Benchmark for La2(HPO3)3 (Pnma)

Volume
- lab: 12.57 Å³/atom (295 K, diffraction)
- calculated, r2SCAN meta-GGA: 12.63 Å³/atom